Task: estimate the DFT (PBEsol) result for Sc5BiSiSe3S2 in Cm.
Answer: mean atomic volume 20.7 Å³/atom

Q: What does r2SCAN meta-GGA give for hexagonal Mg$_3$S$_2$Te in No. 186?
A: The mean atomic volume is 25.9 Å³/atom.

Task: estimate the DFT (PBEsol) result for trigonal Ga$_3$BN$_2$P$_2$ in No. 156.
Answer: mean atomic volume 14.0 Å³/atom

Task: estimate the DFT (PBEsol) result for monoclinic SnGe$_3$S$_2$TeSe in No. 8.
Answer: mean atomic volume 22.7 Å³/atom

Q: What does MACE-MPA-0+D3(BJ) (machine-learned potential) give for CuAg3Zn2Si2S8 in P1?
A: The mean atomic volume is 19.9 Å³/atom.

Q: What does CHGNet 0.3.0 (machine-learned potential) give for CdV2O6 in P-31m?
A: The mean atomic volume is 11.8 Å³/atom.
As measured, CdV2O6 (C2/m) has a volume of 12.01 Å³/atom (diffraction).

Task: estimate the DFT (PBEsol) result for trigonal Al$_2$GaP$_3$ in No. 156.
Answer: mean atomic volume 20.4 Å³/atom

Task: estimate the PET-OMat-S+D3(BJ) (machine-learned potential) result for monoclinic C$_4$O$_2$S$_4$ in No. 14.
Answer: mean atomic volume 17.7 Å³/atom
When C4O2S4 (P21/c) is measured, the volume is 17.27 Å³/atom (293 K, diffraction).

Task: estimate the DFT (PBEsol) result for hexagonal Al$_3$Pt$_2$Ce in No. 191.
Answer: mean atomic volume 17.6 Å³/atom

Q: What does DFT (PBEsol) give for cubic Co$_4$IrTa in No. 216?
A: The mean atomic volume is 11.9 Å³/atom.

Q: What does r2SCAN+D3(BJ) give for triclinic C$_{10}$H$_8$Cl$_2$AgI$_2$N$_2$ in No. 2?
A: The mean atomic volume is 13.7 Å³/atom.

Q: What does r2SCAN+D3(BJ) give for monoclinic C$_{10}$H$_{10}$Br$_6$IN$_2$P in No. 12?
A: The mean atomic volume is 16.0 Å³/atom.

Q: What does OFR2 give for tetragonal In$_4$Ir$_5$Hf in No. 123?
A: The mean atomic volume is 16.7 Å³/atom.

Task: estimate the PET-OMat-S (machine-learned potential) result for orthorhombic Nb$_3$B$_4$ in No. 71 (+2.4% [100] uniaxial strain).
Answer: mean atomic volume 10.8 Å³/atom
As measured, unstrained Nb3B4 (Immm) has a volume of 10.97 Å³/atom (diffraction).

Q: What does MACE-MPA-0 (machine-learned potential) give for orthorhombic IrTa in No. 63?
A: The mean atomic volume is 16.3 Å³/atom.
When IrTa (Pmma) is measured, the volume is 15.47 Å³/atom (diffraction).

Task: estimate the DFT (PBEsol) result for monoclinic CoMoNb in No. 10.
Answer: mean atomic volume 14.3 Å³/atom